Simulation summary

compound; space group; case; method; remark; result; experiment
rhombohedral Sb2Se2Te; R3m; sulfur replacing selenium (S(Se)) (6-fold site), substitution level 1/14; HSE06+D3(BJ); -; "calculated largest Eg near the Fermi energy 0.613 eV; calculated HOMO-LUMO gap 0.613 eV"; -
monoclinic mercuric oxide; C2/c; neutral hydrogen in an interstitial position (H(i)), calculated in a cell of 36 atoms; HSE06+D3(BJ); -; "calculated largest Eg near the Fermi energy 2.213 eV; calculated HOMO-LUMO gap 0.000 eV"; undoped HgO (Pnma): band gap 2.21 eV (300 K)
1T-HfS2; P-3m1; Li substituting for Hf, 1 in 9; LDA; -; "calculated largest Eg near the Fermi energy 0.872 eV; calculated HOMO-LUMO gap 0.000 eV"; undoped HfS2 (CdI2-type layered hexagonal, P-3m1): band gap 2.01 eV (single crystal, 300 K, optical absorption)
monoclinic In2Al3P4Sb; Cm; neutral interstitial phosphorus (P(i)), calculated in a cell of 30 atoms; HSE06; doubtful; calculated largest Eg near the Fermi energy 0.749 eV; -
triclinic CdZnSeTe; P1; neutral tellurium vacancy defect (v(Te)) (site 1 of 4), calculated in a cell of 32 atoms; PBE0+SOC; -; "calculated largest Eg near the Fermi energy 2.043 eV; calculated HOMO-LUMO gap 2.043 eV"; -
tetragonal strontium molybdate; -; -; SCAN+rVV10; -; "calculated largest Eg near the Fermi energy 4.095 eV; calculated HOMO-LUMO gap 4.095 eV"; -
Ga7BAs4Sb4; Amm2; S substituting for As (site 1 of 3), 1 in 8; HSE06; -; "calculated largest Eg near the Fermi energy 0.550 eV; calculated HOMO-LUMO gap 0.000 eV"; -
rhombohedral MgPb3S4; R-3m; neutral lead vacancy defect (v(Pb)) (site 1 of 2), calculated in a cell of 32 atoms; PBEsol; -; "calculated largest Eg near the Fermi energy 0.364 eV; calculated HOMO-LUMO gap 0.000 eV"; -
tetragonal CuAl2AsSe2; I-4m2; antimony replacing selenium (Sb(Se)), substitution level 1/10; HSE06; -; "calculated largest Eg near the Fermi energy 0.787 eV; calculated HOMO-LUMO gap 0.698 eV; total magnetic moment per cell 1 μ_B; maximum local spin moment 0.331 μ_B"; -
monoclinic Be2La2O5; C2/c; sulfur replacing oxygen (S(O)) (site 3 of 4), substitution level 1/20; DSH; -; "calculated largest Eg near the Fermi energy 6.187 eV; calculated HOMO-LUMO gap 6.187 eV"; -
ilmenite-type cadmium metastannate; -; neutral interstitial cadmium (Cd(i)), calculated in a cell of 40 atoms; HSE06; -; "calculated largest Eg near the Fermi energy 2.130 eV; calculated HOMO-LUMO gap 0.000 eV"; undoped CdSnO3 (ilmenite, R-3): band gap 3.07 eV
trigonal potassium hexafluoroiridate(IV); P-3m1; neutral hydrogen in an interstitial position (H(i)), calculated in a cell of 27 atoms; HSE06; -; "calculated largest Eg near the Fermi energy 2.738 eV; calculated HOMO-LUMO gap 0.178 eV; total magnetic moment per cell 2 μ_B; maximum local spin moment 0.629 μ_B"; -
α-arsenic telluride; -; cadmium replacing tellurium (Cd(Te)) (site 3 of 3), substitution level 1/18; HSE06; -; "calculated largest Eg near the Fermi energy 0.633 eV; calculated HOMO-LUMO gap 0.633 eV"; undoped As2Te3 (alpha, monoclinic, C2/m): band gap 0.46 eV
monoclinic Ga6AlSb7; Cm; -; HSE06; -; "calculated largest Eg near the Fermi energy 0.847 eV; calculated HOMO-LUMO gap 0.847 eV"; -
monoclinic Cu2B2S3Se; C2; -; revPBE0; -; "calculated largest Eg near the Fermi energy 3.333 eV; calculated HOMO-LUMO gap 3.333 eV"; -
monoclinic Y2C3N6; C2/m; erbium replacing yttrium (Er(Y)), with 25% erbium; HSE06; doubtful; calculated largest Eg near the Fermi energy 3.531 eV; -
sodalite-type tetracalcium trialuminate; -; arsenic replacing oxygen (As(O)) (3-fold site), substitution level 1/26; GW (G0W0@HSE06); -; "calculated largest Eg near the Fermi energy 3.821 eV; calculated HOMO-LUMO gap 3.821 eV"; -
triclinic GaSH; P1; aluminum replacing gallium (Al(Ga)) (site 2 of 2), substitution level 1/8; r²SCAN+rVV10; -; "calculated largest Eg near the Fermi energy 2.550 eV; calculated HOMO-LUMO gap 2.550 eV"; -
monoclinic barium tellurate; P2_1/c; selenium replacing oxygen (Se(O)) (site 3 of 4), substitution level 1/32; HSE06; -; "calculated largest Eg near the Fermi energy 3.620 eV; calculated HOMO-LUMO gap 3.620 eV"; -
monoclinic Tl2PbZrS4; C2/c; -; HSE06; -; "calculated largest Eg near the Fermi energy 1.509 eV; calculated HOMO-LUMO gap 1.509 eV"; -
trigonal Hf4ZrS9Se; P3m1; -; HSE06+D3; -; "calculated largest Eg near the Fermi energy 1.154 eV; calculated HOMO-LUMO gap 1.154 eV"; -
CdZn5Te6; P3m1; -; HSE06; -; "calculated largest Eg near the Fermi energy 1.867 eV; calculated HOMO-LUMO gap 1.867 eV"; -
monoclinic Mg3Cd3SSe5; Cm; aluminum replacing cadmium (Al(Cd)) (site 2 of 3), substitution level 1/9; HSE06; -; "calculated largest Eg near the Fermi energy 2.517 eV; calculated HOMO-LUMO gap 0.000 eV"; -
FeSeO3F; P21/c; S substituting for O (site 1 of 3), 1 in 24; DD-RSH-CAM; not the ground state; "calculated largest Eg near the Fermi energy 4.237 eV; calculated HOMO-LUMO gap 4.237 eV; total magnetic moment per cell 40 μ_B; maximum local spin moment 4.470 μ_B"; -